DFT results

According to DFT (PBE), ScGaN2 (P3m1, no. 156) ((11-20) plane strained biaxially by +2%, remaining dimensions unchanged) has a theoretical Eg (direct) of 1.894 eV.
At the HSE06 hybrid DFT level, 6H-SiC (P63mc) (started as P63mc (form 1)) shows a theoretical Eg (direct) of 4.175 eV. In experiments on SiC (3C, F-43m), the smallest direct gap is 6.0 eV (298 K).
According to HSE06@PBE, germanium oxide (GeO2) (C2221, no. 20) ((001) biaxial strain, ε = -1%) has a theoretical Eg (direct) of 5.415 eV. Measurements on unstrained GeO2 (rutile, P42/mnm) find a band gap of 4.6 eV.
At the DFT (PBE) level, Pb4SSe3 (P4/mmm, no. 123) shows a theoretical Eg (direct) of 0.396 eV.
According to DFT (PBE), La2O2Te (I4/mmm) has a theoretical Eg (direct) of 2.171 eV.
At the B3LYP level, wurtzite cadmium telluride (P63mc, no. 186) (initialized in the wurtzite phase) shows a theoretical Eg (direct) of 1.655 eV. Experiment gives CdTe (P63mc) a band gap of 1.47 eV (film, UV-Vis absorption).
At the HSE06 hybrid DFT level, lanthanum yttrium sulfide (LaYS3) (P3m1, no. 156) (+2.4% axial strain in the [0001] direction) shows a theoretical Eg (direct) of 3.181 eV. As measured, unstrained LaYS3 (P21/m) has a band gap of 2.0 eV (at an unstated temperature).
According to HSE06@PBE, Mg2HfSiO6 (R3, no. 146) ([0001] axis strained by +2.4%, remaining dimensions unchanged) has a theoretical Eg (direct) of 6.563 eV.
At the PBE0@PBE level, a 2D sheet of Al2TeSe (biaxially strained in plane by -1%) shows a theoretical Eg (direct) of 3.218 eV.
According to HSE06 hybrid DFT, tribasic sodium phosphate (Na3PO4) (I-42m, no. 121) has a theoretical Eg (direct) of 5.672 eV.
At the DFT (PBE) level, Pb2HfTiO6 (P4mm) shows a theoretical Eg (direct) of 2.822 eV.
At the PW91 level, rutile stannic oxide (P42/mnm, no. 136) ([100] axis strained by +1.5%, remaining dimensions unchanged) shows a theoretical Eg (direct) of 0.543 eV. Experiment gives unstrained SnO2 (rutile, P42/mnm) a band gap of 3.8 eV (powder, UV-vis-NIR diffuse reflectance).